Task: estimate the r²SCAN result for Al3 As2 In1 P2 [Cmm2].
Answer: density 3.696 g/cm³, mean distance to the nearest neighbour 2.429 Å, lattice constant a 8.017 Å, lattice constant b 8.041 Å, lattice constant c 5.680 Å and mean distance from the As site to its 4 nearest neighbours 2.487 Å

Task: estimate the HSE result for BiMoN3 (bismuth molybdenum nitride) [Pmc21].
Answer: density 8.138 g/cm³, mean distance to the nearest neighbour 1.907 Å, lattice constant a 3.699 Å, lattice constant b 5.933 Å, lattice constant c 6.452 Å and mean distance from the Bi site to its 8 nearest neighbours 2.683 Å

Q: What does r²SCAN give for Y3Pd2Cu [P4/mmm]?
A: The density is 7.083 g/cm³, the mean distance to the nearest neighbour is 3.013 Å, the lattice constant a is 3.499 Å, the lattice constant c is 10.40 Å and the mean distance from the Cu site to its 14 nearest neighbours is 3.217 Å.

Q: What does r²SCAN give for Na4BaSr3As4 (sodium barium strontium arsenide) [P-43m]?
A: The density is 3.420 g/cm³, the mean distance to the nearest neighbour is 3.127 Å, the lattice constant a is 7.271 Å, the mean distance from Sr to its 4 nearest neighbours is 3.127 Å and the mean distance from Ba to its 4 nearest neighbours is 3.216 Å.

Q: What does r2SCAN+rVV10 give for As1 Co1 S4 [C2/m]?
A: The density is 3.999 g/cm³, the mean distance to the nearest neighbour is 2.268 Å, the lattice constant a is 11.43 Å, the lattice constant b is 3.346 Å, the lattice constant c is 5.780 Å and the β of the conventional cell is 100.1 °.

Q: What does r2SCAN+D3(BJ) give for S3 Se3 Ti2 Zr1 [P3m1]?
A: The density is 4.418 g/cm³, the mean distance to the nearest neighbour is 2.524 Å, the lattice constant a is 3.564 Å, the lattice constant c is 17.77 Å and the mean distance from the Ti site to its 6 nearest neighbours is 2.528 Å.

Q: What does r²SCAN give for K2 O6 Te1 Ti1 [Fm-3m]?
A: The density is 4.870 g/cm³, the mean distance to the nearest neighbour is 2.101 Å, the lattice constant a is 7.813 Å and the mean distance from the Ti site to its 6 nearest neighbours is 1.976 Å.

Q: What does r²SCAN give for ceria (CeO2) [Fm-3m] (+1.6% uniaxial strain along [110])?
A: The density is 7.084 g/cm³, the mean distance to the nearest neighbour is 2.340 Å, the shortest distance from Ce to its first shell of neighbours is 2.340 Å, the longest distance from Ce to its first shell of neighbours is 2.376 Å and the mean transverse strain is -0.536 %.
In the lab, unstrained CeO2 (cubic, Fm-3m) shows a density of 7.3 g/cm³.

Q: What does r²SCAN give for the Ti-Ni-Ag-Pd compound Ti8Ni2AgPd [I4/mmm]?
A: The density is 6.380 g/cm³, the mean distance to the nearest neighbour is 2.701 Å, the lattice constant a is 4.206 Å, the lattice constant c is 21.03 Å, the mean distance from Pd to its 14 nearest neighbours is 2.999 Å and the mean distance from Ag to its 14 nearest neighbours is 2.998 Å.

Task: estimate the r²SCAN result for ZrO2 [Pbca].
Answer: density 5.109 g/cm³, mean distance to the nearest neighbour 2.057 Å, lattice constant a 5.553 Å, lattice constant b 9.986 Å, lattice constant c 5.779 Å and mean distance from the Zr site to its 6 nearest neighbours 2.105 Å
As measured, it has a = 10.086, b = 5.261, c = 5.091 Å (powder, time-of-flight neutron diffraction, on the paper's own axes). As measured, ZrO2 (phase not stated) has a density of 5.89 g/cm³.

Task: estimate the r²SCAN result for BaSrCa2Sb2 (barium strontium calcium antimonide) [I4mm].
Answer: density 4.180 g/cm³, mean distance to the nearest neighbour 3.408 Å, mean distance from Sr to its 13 nearest neighbours 3.946 Å and mean distance from Ba to its 13 nearest neighbours 3.971 Å

Q: What does r²SCAN give for Mg5 S4 Se1 [R3m]?
A: The density is 2.335 g/cm³, the mean distance to the nearest neighbour is 2.460 Å, the lattice constant a is 4.042 Å, the lattice constant c is 49.56 Å and the mean distance from the Mg site to its 4 nearest neighbours is 2.477 Å.

Q: What does r²SCAN give for the Pd-Co-Sn compound PdCo2Sn4 [R-3m]?
A: The density is 8.825 g/cm³, the mean distance to the nearest neighbour is 2.605 Å, the lattice constant a is 4.081 Å, the lattice constant c is 27.36 Å and the mean distance from the Co site to its 8 nearest neighbours is 2.638 Å.

Q: What does r²SCAN give for α-cristobalite-like CO2?
A: The density is 3.251 g/cm³, the mean distance to the nearest neighbour is 1.368 Å, the lattice constant a is 4.021 Å, the lattice constant c is 5.561 Å and the mean distance from the C site to its 4 nearest neighbours is 1.391 Å.
In experiments on CO2 (solid, Pa-3), the density is 1.6 g/cm³.

Q: What does r²SCAN give for AgGaSeTe [I212121]?
A: The density is 5.758 g/cm³, the mean distance to the nearest neighbour is 2.550 Å, the lattice constant a is 6.099 Å, the lattice constant b is 6.309 Å, the lattice constant c is 11.52 Å and the mean distance from the Ga site to its 4 nearest neighbours is 2.531 Å.

Q: What does r²SCAN give for Ti3VRu4 [Im-3m]?
A: The density is 8.772 g/cm³, the mean distance to the nearest neighbour is 2.640 Å, the lattice constant a is 6.098 Å, the mean distance from V to its 8 nearest neighbours is 2.640 Å and the mean distance from Ti to its 8 nearest neighbours is 2.640 Å.

Task: estimate the GGA-PBEsol result for Li2YRhO4 (lithium yttrium rhodium oxide) [P2/m].
Answer: density 5.402 g/cm³, mean distance to the nearest neighbour 2.068 Å, lattice constant a 5.099 Å, lattice constant b 3.220 Å, lattice constant c 5.301 Å and β of the conventional cell 107.7 °

Task: estimate the r²SCAN result for Zr3Nb3SiAs2 [P-62m].
Answer: density 7.421 g/cm³, mean distance to the nearest neighbour 2.700 Å, lattice constant a 7.167 Å, lattice constant c 3.674 Å and mean distance from the Nb site to its 12 nearest neighbours 2.958 Å

Task: estimate the r²SCAN result for half-Heusler YPdSb ((001) biaxial strain, ε = -1.2%).
Answer: density 7.502 g/cm³, mean distance to the nearest neighbour 2.836 Å, shortest distance from Pd to its first shell of neighbours 2.836 Å, longest distance from Pd to its first shell of neighbours 2.836 Å and strain normal to the (001) plane 1.075 %

Task: estimate the r²SCAN result for Ba3SrCaO5 (barium strontium calcium oxide) [Cm].
Answer: density 5.425 g/cm³, lattice constant a 11.82 Å, lattice constant b 5.352 Å, lattice constant c 8.387 Å, β of the conventional cell 134.4 ° and mean distance from Sr to its 6 nearest neighbours 2.631 Å

Q: What does r²SCAN give for Au2InSn3 [P-4m2]?
A: The density is 9.645 g/cm³, the mean distance to the nearest neighbour is 2.889 Å, the lattice constant a is 4.732 Å, the lattice constant c is 6.649 Å and the mean distance from the Sn site to its first shell of neighbours is 3.042 Å.

Q: What does r²SCAN give for LiPbNO [R3m]?
A: The density is 6.933 g/cm³, the mean distance to the nearest neighbour is 2.070 Å, the lattice constant a is 3.492 Å, the lattice constant c is 16.62 Å and the mean distance from the Pb site to its 4 nearest neighbours is 2.153 Å.

Task: estimate the GGA-PBEsol result for Hf2ZrVN4 (hafnium zirconium vanadium nitride) [P4mm] (remark: not the ground state).
Answer: density 10.51 g/cm³, mean distance to the nearest neighbour 2.154 Å, lattice constant a 3.144 Å, lattice constant c 8.872 Å and mean distance from the V site to its 6 nearest neighbours 2.206 Å

Q: What does r²SCAN give for Cd1 Cu2 S2 Se2 Sn1 [Fmm2]?
A: The density is 5.280 g/cm³, the mean distance to the nearest neighbour is 2.387 Å, the lattice constant a is 8.073 Å, the lattice constant b is 8.078 Å, the lattice constant c is 11.20 Å and the mean distance from Se to its 4 nearest neighbours is 2.519 Å.

Q: What does GGA-PBEsol give for the Cd-Rh-Cu compound Cd4RhCu [I422]?
A: The density is 9.303 g/cm³, the mean distance to the nearest neighbour is 2.706 Å, the lattice constant a is 6.409 Å, the lattice constant c is 5.355 Å and the mean distance from the Cd site to its 15 nearest neighbours is 3.159 Å.

Task: estimate the r²SCAN result for BeMgSn2As4 (beryllium magnesium tin arsenide) [I-42m].
Answer: density 4.787 g/cm³, mean distance to the nearest neighbour 2.403 Å, lattice constant a 5.895 Å, lattice constant c 11.39 Å and mean distance from the Sn site to its 4 nearest neighbours 2.631 Å

Task: estimate the r²SCAN result for the Li-Zr-Pd-Ga compound LiZrPdGa [F-43m].
Answer: density 7.282 g/cm³, mean distance to the nearest neighbour 2.729 Å, lattice constant a 6.301 Å and mean distance from the Ga site to its 8 nearest neighbours 2.729 Å

Q: What does r²SCAN give for LaYO3 (lanthanum yttrium oxide) [C2/m]?
A: The density is 6.075 g/cm³, the mean distance to the nearest neighbour is 2.301 Å, the lattice constant a is 13.58 Å, the lattice constant b is 3.839 Å, the lattice constant c is 6.540 Å and the β of the conventional cell is 117.8 °.

Q: What does rVV10 give for ZnS [P6222]?
A: The density is 4.366 g/cm³, the mean distance to the nearest neighbour is 2.408 Å, the lattice constant a is 3.820 Å, the lattice constant c is 8.796 Å and the mean distance from the Zn site to its 2 nearest neighbours is 2.408 Å.
Measurements on ZnS (phase not stated) find a density of 4.075 g/cm³.

Task: estimate the r²SCAN result for LaAuSe2 [C2/m].
Answer: density 6.698 g/cm³, mean distance to the nearest neighbour 2.571 Å, lattice constant a 7.700 Å, lattice constant b 4.844 Å, lattice constant c 6.964 Å and β of the conventional cell 109.5 °

Q: What does r²SCAN give for the Ti-Co-Cu-In compound TiCoCuIn [F-43m]?
A: The density is 8.325 g/cm³, the mean distance to the nearest neighbour is 2.643 Å, the lattice constant a is 6.105 Å and the mean distance from the Co site to its 8 nearest neighbours is 2.643 Å.

Task: estimate the HSE result for Ge1 Mg1 O3 S1 Zn2 [Pmm2].
Answer: density 3.829 g/cm³, mean distance to the nearest neighbour 2.014 Å, lattice constant a 3.493 Å, lattice constant b 7.023 Å, lattice constant c 5.440 Å and mean distance from O to its 4 nearest neighbours 2.020 Å